{"compound": "tetragonal SrCaRu2O6", "space_group": "P4/mmm", "method": "SevenNet-l3i5 (machine-learned potential)", "remark": "without LO-TO splitting", "maximum zone-center phonon frequency (no LO-TO splitting) [cm^-1]": 656}
{"compound": "orthorhombic ScBN2", "space_group": "Pmn21", "method": "MACE-MPA-0+D3(BJ) (machine-learned potential)", "remark": "without LO-TO splitting", "maximum zone-center phonon frequency (no LO-TO splitting) [cm^-1]": 1036}
{"compound": "theta-aluminum(III) oxide", "method": "PBE", "remark": "without LO-TO splitting", "maximum zone-center phonon frequency (no LO-TO splitting) [cm^-1]": 803, "expt.": "Al2O3 (corundum, R-3c): highest zone-centre phonon 751 cm⁻¹ (ceramic, Raman backscattering)"}
{"compound": "rhombohedral Bi2FeAlO6", "space_group": "R3", "method": "PBE", "remark": "not the ground state; without LO-TO splitting", "maximum zone-center phonon frequency (no LO-TO splitting) [cm^-1]": 652}
{"compound": "orthorhombic BeZnSeTe", "space_group": "Pmm2", "system": "ε_biax = +3.6% in the (100) plane", "method": "PBE+D3(BJ)", "remark": "without LO-TO splitting", "maximum zone-center phonon frequency (no LO-TO splitting) [cm^-1]": 411}
{"compound": "tetragonal Ca2ZnAs2", "space_group": "I4/mmm", "method": "PET-OMAD-S (machine-learned potential)", "remark": "without LO-TO splitting", "maximum zone-center phonon frequency (no LO-TO splitting) [cm^-1]": 337}
{"compound": "tetragonal Zn2TaNb3Ge4Sb2", "space_group": "I4mm", "method": "SevenNet-l3i5 (machine-learned potential)", "remark": "without LO-TO splitting", "maximum zone-center phonon frequency (no LO-TO splitting) [cm^-1]": 296}
{"compound": "zinc-blende aluminum monophosphide", "method": "PBEsol", "remark": "without LO-TO splitting", "maximum zone-center phonon frequency (no LO-TO splitting) [cm^-1]": 435, "expt.": "zone-centre TO phonon 439 cm⁻¹ (sphalerite, 298 K)"}
{"compound": "rhombohedral ordered AlP0.5As0.5", "space_group": "R3m", "system": "at a pressure of 1 GPa", "method": "PBE", "remark": "without LO-TO splitting", "maximum zone-center phonon frequency (no LO-TO splitting) [cm^-1]": 415}
{"compound": "trigonal Sr3CaNb2O9", "space_group": "P-3m1", "method": "PBE", "remark": "without LO-TO splitting", "maximum zone-center phonon frequency (no LO-TO splitting) [cm^-1]": 833}
{"compound": "Hg2SSe", "space_group": "P-4m2", "system": "+1% biaxial strain in the (001) plane, other dimensions held", "method": "MACE-MPA-0 (machine-learned potential)", "remark": "without LO-TO splitting", "maximum zone-center phonon frequency (no LO-TO splitting) [cm^-1]": 197}
{"compound": "tetragonal La2BiAlO6", "space_group": "I4/m", "method": "PET-OMat-S (machine-learned potential)", "remark": "without LO-TO splitting", "maximum zone-center phonon frequency (no LO-TO splitting) [cm^-1]": 691}
{"compound": "monoclinic AgCuAl3", "space_group": "Cm", "method": "EAM (force field)", "remark": "doubtful: it relaxed to a cell whose proportions differ from the given one's by over 8%; without LO-TO splitting", "maximum zone-center phonon frequency (no LO-TO splitting) [cm^-1]": 279}
{"compound": "tetragonal CsRbClI", "space_group": "P4mm", "system": "ε_biax = -3.6% in the (001) plane", "method": "PBEsol", "remark": "without LO-TO splitting", "maximum zone-center phonon frequency (no LO-TO splitting) [cm^-1]": 112}
{"compound": "trigonal Cr5P4I4", "space_group": "P3m1", "method": "SevenNet-l3i5 (machine-learned potential)", "remark": "without LO-TO splitting", "maximum zone-center phonon frequency (no LO-TO splitting) [cm^-1]": 425}
{"compound": "monoclinic Mg2ZnCl6", "space_group": "C2/m", "system": "(100) biaxial strain, ε_∥ = +2%, ε_⊥ = 0", "method": "PBE+D3(BJ)", "remark": "without LO-TO splitting", "maximum zone-center phonon frequency (no LO-TO splitting) [cm^-1]": 319}
{"compound": "orthorhombic Ba3Ti2SnO9", "space_group": "Cmm2", "method": "rigid-ion Morse (force field)", "remark": "doubtful; without LO-TO splitting", "maximum zone-center phonon frequency (no LO-TO splitting) [cm^-1]": 696}
{"compound": "MgCdZn2S4", "space_group": "P3m1", "system": "-3% uniaxial strain along [0001]", "method": "PBEsol", "remark": "without LO-TO splitting", "maximum zone-center phonon frequency (no LO-TO splitting) [cm^-1]": 382}
{"compound": "tetragonal Cu3Ga3Sn2", "space_group": "P4mm", "method": "PET-OMAD-S (machine-learned potential)", "remark": "without LO-TO splitting", "maximum zone-center phonon frequency (no LO-TO splitting) [cm^-1]": 156}
{"compound": "orthorhombic VGeSi", "space_group": "F222", "method": "PET-OMat-S (machine-learned potential)", "remark": "without LO-TO splitting", "maximum zone-center phonon frequency (no LO-TO splitting) [cm^-1]": 396}
{"compound": "double perovskite Ba2CaTeO6", "system": "at a pressure of 6 GPa", "method": "PBEsol", "remark": "without LO-TO splitting", "maximum zone-center phonon frequency (no LO-TO splitting) [cm^-1]": 776, "expt.": "Ba2CaTeO6 (Fm-3m) at ambient pressure: highest zone-centre phonon 748 cm⁻¹ (powder, Raman)"}
{"compound": "α-PbO2-type SnO2", "space_group": "Pbcn", "method": "PBE", "remark": "without LO-TO splitting", "maximum zone-center phonon frequency (no LO-TO splitting) [cm^-1]": 687, "expt.": "SnO2 (rutile, P42/mnm): highest zone-centre phonon 782 cm⁻¹ (single crystal, B2g, Raman active)"}
{"compound": "tetragonal MoSiAs", "space_group": "P4/nmm", "method": "PBE", "remark": "without LO-TO splitting", "maximum zone-center phonon frequency (no LO-TO splitting) [cm^-1]": 434}
{"compound": "orthorhombic boron nitride", "space_group": "Fmm2", "system": "ε_biax = -2.4% in the (010) plane", "method": "GFN1-xTB (tight binding)", "remark": "without LO-TO splitting", "maximum zone-center phonon frequency (no LO-TO splitting) [cm^-1]": 1406, "expt.": "unstrained BN (hexagonal, AA' stacking, P63/mmc): highest zone-centre phonon 1366 cm⁻¹ (Raman spectroscopy)"}
{"compound": "cubic La2FeMnO6", "space_group": "Fm-3m", "method": "LDA", "remark": "without LO-TO splitting", "maximum zone-center phonon frequency (no LO-TO splitting) [cm^-1]": 660}
{"compound": "monoclinic GaCu2InO4", "space_group": "P2/m", "method": "MACE-MPA-0 (machine-learned potential)", "remark": "without LO-TO splitting", "maximum zone-center phonon frequency (no LO-TO splitting) [cm^-1]": 626}
{"compound": "NiAs-type chromium(II) telluride", "space_group": "P63/mmc", "method": "vdW-DF-C09", "remark": "without LO-TO splitting", "maximum zone-center phonon frequency (no LO-TO splitting) [cm^-1]": 224}
{"compound": "trigonal CaMg2PBi", "space_group": "P3m1", "system": "ε_biax = +1.2% in the (11-20) plane", "method": "MACE-MPA-0+D3(BJ) (machine-learned potential)", "remark": "without LO-TO splitting", "maximum zone-center phonon frequency (no LO-TO splitting) [cm^-1]": 297}
{"compound": "orthorhombic ordered Ga0.25Al0.75As", "space_group": "Amm2", "system": "ε_biax = -1.2% in the (100) plane", "method": "GFN1-xTB (tight binding)", "remark": "without LO-TO splitting", "maximum zone-center phonon frequency (no LO-TO splitting) [cm^-1]": 351}
{"compound": "hexagonal tungsten silicide", "space_group": "P6222", "method": "PET-MAD-S 1.6 (machine-learned potential)", "remark": "without LO-TO splitting", "maximum zone-center phonon frequency (no LO-TO splitting) [cm^-1]": 431, "expt.": "WSi2 (I4/mmm): highest zone-centre phonon 450 cm⁻¹ (film, Raman scattering)"}
{"compound": "YGa3Al4N8", "space_group": "Cm", "method": "MACE-MPA-0 (machine-learned potential)", "remark": "without LO-TO splitting", "maximum zone-center phonon frequency (no LO-TO splitting) [cm^-1]": 757}
{"compound": "rhombohedral La3Ir8Ag", "space_group": "R3m", "method": "PET-MAD-S 1.6 (machine-learned potential)", "remark": "without LO-TO splitting", "maximum zone-center phonon frequency (no LO-TO splitting) [cm^-1]": 232}